Calculations on Cs$_{2}$SnO$_{3}$ (Cmcm, #63) with DFT (r2SCAN) yield a formation energy per atom of -1.75 eV per atom.

Calculations on Tb4AgGa12 (Im-3m) with DFT (r2SCAN) yield a crystallographic density D$_{x}$ of 8.14 g cm⁻³, an energy above the lowest-energy combination of other phases of 8 meV atom⁻¹ and an electronic DOS g(E$_{F}$) of 0.34 per eV per atom.

With DFT (r2SCAN), we obtain for spinel AgIn$_{5}$S$_{8}$ a magnetic moment of 0.00 μB per atom.

With r²SCAN+rVV10, we obtain for Ca4ZnSe5 (R3m) a magnetic moment of 0.00 μB per atom.

With DFT (r2SCAN), we obtain for Nb$_{4}$V$_{3}$ (Fmmm, #69) (NM calculation) a formation energy per atom of 0.03 eV per atom.

With r²SCAN+rVV10, we obtain for SrPb$_{3}$S$_{4}$ (R-3m, #166) a crystallographic density D$_{x}$ of 6.54 g cm⁻³, an energy above the lowest-energy combination of other phases of 14 meV atom⁻¹ and an atomisation energy per atom of 4.06 eV per atom.

Calculations on Ba$_{2}$MgB$_{6}$O$_{12}$ (R-3, #148) with hybrid DFT (HSE06) yield a calculated band gap of 7.32 eV. As measured, it has an optical gap of 6.97 eV (single crystal, UV transmission cut-off).

With r²SCANh, we obtain for Nb3Sb2Te5 (Pm-3m) a cell volume per atom of 24.0 Å^3/atom.

With RPBE, we obtain for Pd$_{4}$Te (Fdd2, #43) (remark: −2.00 eV on another face) a DFT-RPBE adsorption energy of atomic oxygen minus that of OOH of -2.24 eV.

With r²SCAN+U, with Pr³⁺ and U = 5 eV, we obtain for BaPr$_{2}$PdO$_{5}$ (P4/mbm, #127) (U: 5, valence: 3) a highest filled 4f level in r2SCAN+U of -1.8 eV and a r2SCAN+U energy of the lowest unoccupied 4f state of 4.0 eV.

With r²SCAN+rVV10, we obtain for the (310) surface of Cu2GeSe2S (Cmc21) a surface energy σ of 0.48 J m⁻².

With DFT (r2SCAN), we obtain for Zr5CuBi3 (P63/mcm) a bulk modulus B$_{0}$ of 111 GPa.

Calculations on the (101) surface of MgAl2Te4 (I-4) with r²SCAN+rVV10 yield a surface energy σ of 0.58 J m⁻².

With DFT (r2SCAN), we obtain for a (210)-oriented surface of Y$_{4}$Ni$_{3}$Zn (Pm, #6) (NM calculation) a surface energy σ of 1.19 J m⁻².

With DFT (r2SCAN), we obtain for Co4Ga3Ge (R3) a cell volume per atom of 12.2 Å^3/atom.

Calculations on Bi$_{3}$AuSe$_{2}$ (P-3m1, #164) with DFT (r2SCAN) yield a cell volume per atom of 28.6 Å^3/atom.